Computed values

DFT-PBE gives In2PBi (R3m) a crystallographic density Dx of 5.923 g/cm3, an average nearest-neighbor distance of 2.684 angstrom, a lattice parameter a of 4.506 angstrom, a c of 22.47 angstrom and an average Bi-site bond length (4 nearest neighbors) of 2.899 angstrom.
PBE+D3(BJ) predicts that ReWS₂Te₂ (P-6m2) has a crystallographic density Dx of 9.163 g/cm3, an average nearest-neighbor distance of 2.558 angstrom, a lattice parameter a of 3.378 angstrom, a c of 12.64 angstrom and an average W-site bond length (6 nearest neighbors) of 2.708 angstrom.
In the lab, Ge (diamond, Fd-3m) shows a density of 5.32 g/cm³ (298 K). DFT-PBEsol gives simple cubic Ge a crystallographic density Dx of 6.339 g/cm3, an average nearest-neighbor distance of 2.670 angstrom, a lattice parameter a of 2.670 angstrom and an average Ge-site bond length (6 nearest neighbors) of 2.670 angstrom.
DFT (r2SCAN) gives SnSSe (C2) (C2 order) a crystallographic density Dx of 4.132 g/cm3, an average nearest-neighbor distance of 2.457 angstrom, a lattice parameter a of 8.508 angstrom, a unit cell dimension b of 10.21 angstrom, a c of 8.503 angstrom and a conventional unit cell angle β of 90.03 deg.
DFT-PBE predicts that AlGa₂As₃ (P3m1) (P3m1 order with 33% unlike pairs) has a crystallographic density Dx of 4.574 g/cm3, an average nearest-neighbor distance of 2.483 angstrom, a lattice parameter a of 4.049 angstrom and a c of 20.00 angstrom.
DFT-PBE gives CuBa₂La₂O₆ (I4/mmm) a crystallographic density Dx of 6.142 g/cm3, an average nearest-neighbor distance of 2.258 angstrom, a lattice parameter a of 3.796 angstrom, a c of 26.71 angstrom and an average La-site bond length (2 nearest neighbors) of 2.354 angstrom.
Experiment gives VS (hexagonal, P63/mmc) a density of 4.89 g/cm³ (theoretical density). DFT-PBEsol gives VS (Cmcm) a crystallographic density Dx of 5.403 g/cm3, an average nearest-neighbor distance of 2.352 angstrom, a lattice parameter a of 3.121 angstrom, a unit cell dimension b of 5.399 angstrom, a c of 6.055 angstrom and an average S-site bond length (6 nearest neighbors) of 2.353 angstrom.
DFT-PBEsol predicts that TlYCdN2 (Pmm2) has a crystallographic density Dx of 6.767 g/cm3, an average nearest-neighbor distance of 2.429 angstrom, a lattice parameter a of 4.186 angstrom, a unit cell dimension b of 4.201 angstrom, a c of 6.052 angstrom and an average Tl-site bond length (6 nearest neighbors) of 2.974 angstrom.
DFT (LDA) gives InB₂AsSb₂ (I-4m2) a crystallographic density Dx of 5.981 g/cm3, an average nearest-neighbor distance of 2.324 angstrom, a lattice parameter a of 3.337 angstrom, a c of 22.69 angstrom and an average B-site bond length (4 nearest neighbors) of 2.142 angstrom.
DFT (r2SCAN) predicts that ZrWTa₂Si₄ (Pmm2) has a crystallographic density Dx of 9.595 g/cm3, an average nearest-neighbor distance of 2.610 angstrom, a lattice parameter a of 3.038 angstrom, a unit cell dimension b of 7.988 angstrom, a c of 5.344 angstrom and an average Zr-site bond length (12 nearest neighbors) of 2.916 angstrom.
DFT-PBE predicts that RuTiPb₂O₆ (P4/mmm) has a crystallographic density Dx of 8.751 g/cm3, an average nearest-neighbor distance of 2.135 angstrom, a lattice parameter a of 3.955 angstrom, a c of 7.997 angstrom and an average Pb-site bond length (12 nearest neighbors) of 2.807 angstrom.
When ZrSi2 (C49 orthorhombic, Cmcm) is measured, the density is 4.73 g/cm³. DFT-PBE gives ZrSi₂ (Fddd) a crystallographic density Dx of 4.899 g/cm3, an average nearest-neighbor distance of 2.662 angstrom, a lattice parameter a of 5.115 angstrom, a unit cell dimension b of 8.697 angstrom, a c of 8.985 angstrom and an average Zr-site bond length (10 nearest neighbors) of 2.842 angstrom.
DFT (r2SCAN) gives BaSrHf2O6 (P4/mmm) (at 4.5 GPa) a crystallographic density Dx of 8.156 g/cm3.
DFT (r2SCAN) predicts that ordered Hf₀.₂₅Zr₀.₇₅O₂ (C2/m) has a crystallographic density Dx of 6.291 g/cm3, an average nearest-neighbor distance of 2.090 angstrom, a lattice parameter a of 9.710 angstrom, a unit cell dimension b of 6.493 angstrom, a c of 4.858 angstrom and a conventional unit cell angle β of 90.07 deg.
In experiments on PdSi (MnP type, Pnma), the density is 7.693 g/cm³ (X-ray density). DFT-PBE predicts that PdSi (Pm-3m) has a crystallographic density Dx of 7.737 g/cm3, an average nearest-neighbor distance of 2.657 angstrom, a lattice parameter a of 3.068 angstrom and a minimum nearest-neighbour distance for Pd of 2.657 angstrom.
DFT-PBEsol gives Zr₇WN₈ (P-3m1) a crystallographic density Dx of 8.137 g/cm3, an average nearest-neighbor distance of 2.266 angstrom, a lattice parameter a of 6.197 angstrom, a c of 5.734 angstrom and an average Zr-site bond length (6 nearest neighbors) of 2.301 angstrom.
In experiments on Ti (Im-3m), the density is 4.32 g/cm³ (β, bcc, high-temperature phase, actual measurement temperature unclear) and a = 3.31 Å (bcc, high-temperature allotrope). DFT-PBEsol gives beta-Ti a crystallographic density Dx of 4.808 g/cm3, an average nearest-neighbor distance of 2.780 angstrom, a lattice parameter a of 3.210 angstrom and an average Ti-site bond length (8 nearest neighbors) of 2.780 angstrom.
DFT-PBE gives CuO₂ (P4₂/mnm) a crystallographic density Dx of 5.371 g/cm3, an average nearest-neighbor distance of 1.915 angstrom, a lattice parameter a of 4.445 angstrom, a c of 2.990 angstrom and a minimum nearest-neighbour distance for Cu of 1.915 angstrom.
When CoAl (Pm-3m) is measured, the density is 6.04 g/cm³ and a = 2.86 Å (CsCl type). DFT-PBE gives B2 CoAl (Pm-3m) a crystallographic density Dx of 6.152 g/cm3, an average nearest-neighbor distance of 2.470 angstrom, a lattice parameter a of 2.852 angstrom and an average Co-site bond length (8 nearest neighbors) of 2.470 angstrom.
DFT-PBEsol gives InAl11 (Amm2) a crystallographic density Dx of 3.334 g/cm3, an average nearest-neighbor distance of 2.820 angstrom, a lattice parameter a of 9.519 angstrom, a unit cell dimension b of 2.894 angstrom, a c of 14.88 angstrom and an average In-site bond length (12 nearest neighbors) of 2.959 angstrom.
Measurements on In2Si2O7 (C2/m) find a density of 5112 kg/m³ and a = 6.626, b = 8.604, c = 4.707 Å (single crystal, 300 K, single-crystal X-ray diffraction, on the paper's own axes). DFT-PBEsol predicts that In₂Si₂O₇ (C2/m) has a crystallographic density Dx of 4.995 g/cm3, an average nearest-neighbor distance of 1.722 angstrom, a lattice parameter a of 6.632 angstrom, a unit cell dimension b of 8.649 angstrom, a c of 4.725 angstrom and a conventional unit cell angle β of 102.7 deg.
DFT (r2SCAN) gives CuSnSi₂O₆ (C2/c) a crystallographic density Dx of 4.347 g/cm3, an average nearest-neighbor distance of 1.704 angstrom, a lattice parameter a of 11.06 angstrom, a unit cell dimension b of 9.137 angstrom, a c of 5.421 angstrom and a conventional unit cell angle β of 111.1 deg.
DFT (LDA) predicts that ZrGeO₄ (P-4m2) has a crystallographic density Dx of 6.151 g/cm3, an average nearest-neighbor distance of 1.938 angstrom, a lattice parameter a of 3.407 angstrom, a c of 5.298 angstrom and an average Ge-site bond length (4 nearest neighbors) of 1.906 angstrom.
DFT-PBEsol gives CrMnY₂O₆ (P-6m2) a crystallographic density Dx of 5.165 g/cm3, an average nearest-neighbor distance of 1.986 angstrom, a lattice parameter a of 3.506 angstrom, a c of 11.50 angstrom and an average Cr-site bond length (5 nearest neighbors) of 1.981 angstrom.
DFT (LDA) predicts that ZnSnSe₂ (I4/mcm) has a crystallographic density Dx of 6.902 g/cm3, an average nearest-neighbor distance of 2.866 angstrom, a lattice parameter a of 6.920 angstrom, a c of 6.873 angstrom and an average Se-site bond length (14 nearest neighbors) of 3.198 angstrom.
DFT-PBEsol predicts that Ti4Fe2CN (P-3m1) has a crystallographic density Dx of 5.938 g/cm3, an average nearest-neighbor distance of 2.193 angstrom, a lattice parameter a of 2.924 angstrom, a c of 12.43 angstrom and an average Fe-site bond length (12 nearest neighbors) of 2.724 angstrom.
DFT (r2SCAN) predicts that Ba2ZrSnO6 (P4/mmm) has a crystallographic density Dx of 6.649 g/cm3, an average nearest-neighbor distance of 2.250 angstrom, a lattice parameter a of 5.884 angstrom, a c of 4.188 angstrom and an average Zr-site bond length (6 nearest neighbors) of 2.094 angstrom.
As measured, Cu2Cd (P63/mmc) has a density of 9.01 g/cm³. DFT (r2SCAN) gives Cu₂Cd (I4/mmm) a crystallographic density Dx of 9.252 g/cm3, an average nearest-neighbor distance of 2.564 angstrom, a lattice parameter a of 3.046 angstrom, a c of 9.264 angstrom and an average Cd-site bond length (14 nearest neighbors) of 2.860 angstrom.
DFT-PBEsol predicts that Al₂YLuO₆ (P-3m1) has a crystallographic density Dx of 6.045 g/cm3, an average nearest-neighbor distance of 1.925 angstrom, a lattice parameter a of 3.397 angstrom, a c of 11.37 angstrom and an average Lu-site bond length (6 nearest neighbors) of 2.197 angstrom.
PBE+D3(BJ) gives ordered ReS₁.₅Se₀.₅ (P3m1) a crystallographic density Dx of 8.765 g/cm3, an average nearest-neighbor distance of 2.414 angstrom, a lattice parameter a of 3.133 angstrom, a c of 12.20 angstrom and an average Re-site bond length (6 nearest neighbors) of 2.434 angstrom.
DFT (r2SCAN) predicts that NbTaSe₅ (P2/m) has a crystallographic density Dx of 5.486 g/cm3, an average nearest-neighbor distance of 2.459 angstrom, a lattice parameter a of 5.248 angstrom, a unit cell dimension b of 9.920 angstrom, a c of 8.201 angstrom and a conventional unit cell angle β of 108.5 deg.
PBE+D3(BJ) predicts that ScAsSe₂Te (R3m) has a crystallographic density Dx of 5.558 g/cm3, an average nearest-neighbor distance of 2.728 angstrom, a lattice parameter a of 3.859 angstrom, a c of 56.35 angstrom and an average As-site bond length (6 nearest neighbors) of 2.757 angstrom.